DFT results

1. monoclinic Ga₂Al₃As₅ [Cm, monoclinic], gallium-site silicon (SiGa) (site 2 of 2), 1 in 6: r2SCAN meta-GGA lattice constant a 6.968 Å, lattice constant b 4.017 Å, lattice constant c 16.46 Å, mean distance from the doped site to its 4 nearest neighbours 2.397 Å, change in volume per atom -0.031 %
2. orthorhombic MgZnSn₄O₁₀ [Amm2, orthorhombic], oxygen-site nitrogen (NO) (next to 3 Sn and 1 Zn), 10% N: r2SCAN meta-GGA lattice constant a 10.31 Å, lattice constant b 3.981 Å, lattice constant c 10.32 Å, mean distance from the doped site to its 4 nearest neighbours 2.218 Å, change in volume per atom 1.240 %
3. W, (110) film, about 11 Å thick: DFT (PBEsol) lattice constant a 3.152 Å, lattice constant b 4.458 Å, mean distance to the nearest neighbour 2.681 Å, height between the outermost atoms 8.789 Å
4. orthorhombic AlGa₂N₃ [Imm2, orthorhombic]: r2SCAN meta-GGA lattice constant a 3.151 Å, lattice constant b 9.452 Å, lattice constant c 4.451 Å
5. TiSTe, free-standing 2D crystal: DFT (PBEsol) lattice constant a 3.531 Å, height between the outermost atoms 3.106 Å
6. trigonal MoAlSi [P3₂12, trigonal], aluminum-site tin (SnAl), 1 in 9: DFT (PBEsol) lattice constant a 4.746 Å, lattice constant c 6.610 Å, mean distance from the doped site to its 10 nearest neighbours 2.740 Å, change in volume per atom 1.788 %
7. hexagonal TaW₃Se₈ [P6̄m2, hexagonal], selenium-site phosphorus (PSe) (site 2 of 4), 4.17% P: PBE+D3(BJ) lattice constant a 3.318 Å, lattice constant c 25.27 Å, mean distance from the doped site to its 3 nearest neighbours 2.420 Å, change in volume per atom -0.694 %
8. orthorhombic Mg₃Sb₂As₂P₂ [Cmm2, orthorhombic], arsenic-site silicon (SiAs), 12.5% Si: DFT (PBEsol) lattice constant a 8.624 Å, lattice constant b 8.838 Å, lattice constant c 6.233 Å, mean distance from the doped site to its 5 nearest neighbours 2.759 Å, change in volume per atom -0.352 %
9. HgZn3Te4 [Amm2], Sb substituting for Te (next to 2 Hg and 2 Zn), 25% Sb: DFT (PBEsol) lattice constant a 4.266 Å, lattice constant b 8.825 Å, lattice constant c 12.39 Å, mean distance from the doped site to its 4 nearest neighbours 2.662 Å, change in volume per atom -1.247 %
10. InAl2N2P [P3m1], C substituting for N (next to 3 Al and 1 In), 25% C: r2SCAN meta-GGA lattice constant a 3.457 Å, lattice constant c 8.934 Å, mean distance from the doped site to its 4 nearest neighbours 2.086 Å, change in volume per atom 1.200 %
11. KTiPBr2 [P-6m2], Se substituting for P, 1 in 7: r2SCAN meta-GGA lattice constant a 4.212 Å, lattice constant c 9.327 Å, mean distance from the doped site to its 3 nearest neighbours 2.544 Å, change in volume per atom 0.639 %
12. lacunar spinel GaTa₄Se₈: r2SCAN meta-GGA lattice constant a 10.45 Å; vs expt.: a = 10.37 Å (quoted from Ben Yaich et al.)
13. rock salt ZnO [Fm3̄m, cubic], zinc-site antimony (SbZn), 1 in 27: DFT (PBE) lattice constant a 4.381 Å, mean distance from the doped site to its 6 nearest neighbours 2.283 Å, change in volume per atom 2.990 %
14. MnP-type CrP [Pnma]: DFT (PBEsol) lattice constant a 5.280 Å, lattice constant b 3.017 Å, lattice constant c 5.890 Å; vs expt.: a = 5.366, b = 3.13, c = 5.94 Å (diffraction, on the paper's own axes)
15. monoclinic ScInSi₂O₇ [C2, monoclinic]: r2SCAN meta-GGA lattice constant a 6.598 Å, lattice constant b 8.584 Å, lattice constant c 4.705 Å
16. orthorhombic PdSi, silicon-site gallium (GaSi), 6.25% Ga: DFT (PBE) lattice constant a 5.651 Å, lattice constant b 3.439 Å, lattice constant c 6.217 Å, mean distance from the doped site to its 8 nearest neighbours 2.649 Å, change in volume per atom 0.389 %
17. tetragonal CoNi₄Si₁₀ [I4/mmm, tetragonal]: DFT (PBE) lattice constant a 3.835 Å, lattice constant c 27.04 Å
18. tetragonal TaWMo [I4mm, tetragonal], tantalum-site niobium (NbTa), 1 in 9: r2SCAN meta-GGA lattice constant a 3.195 Å, lattice constant c 9.658 Å, mean distance from the doped site to its 14 nearest neighbours 2.968 Å, change in volume per atom 0.051 %
19. GeSi2 [Cm], As substituting for Ge (site 4 of 4), 1 in 12: DFT (PBE) lattice constant a 14.58 Å, lattice constant b 3.918 Å, lattice constant c 9.389 Å, mean distance from the doped site to its 4 nearest neighbours 2.460 Å, change in volume per atom 0.077 %
20. trigonal Cd₂ZnS₃ [P3m1, trigonal]: DFT (PBE) lattice constant a 4.071 Å, lattice constant c 20.14 Å
21. MoS₂, sulfur-site arsenic (AsS) in a sheet, 1 in 24: r2SCAN meta-GGA lattice constant a 3.194 Å, height between the outermost atoms 3.312 Å, mean distance from the doped site to its 3 nearest neighbours 2.558 Å, change in area per atom 0.681 %
22. trigonal Ga₃AlN₄ [P3m1, trigonal], nitrogen-site carbon (CN) (site 3 of 4), 1 in 16: DFT (PBEsol) lattice constant a 3.164 Å, lattice constant c 10.35 Å, mean distance from the doped site to its 4 nearest neighbours 1.957 Å, change in volume per atom 0.670 %
23. Cd4S3Se [P3m1]: DFT (PBEsol) lattice constant a 4.161 Å, lattice constant c 13.57 Å
24. hexagonal SrAu₅ [P6/mmm, hexagonal]: DFT (PBEsol) (remark: doubtful: the k-mesh, or the interpolation on it, may be too coarse) lattice constant a 5.571 Å, lattice constant c 4.603 Å, density 14.39 g/cm³, mean distance to the nearest neighbour 2.865 Å, mean distance from Sr to its 18 nearest neighbours 3.481 Å; vs expt.: a = 5.627, c = 4.616 Å (diffraction)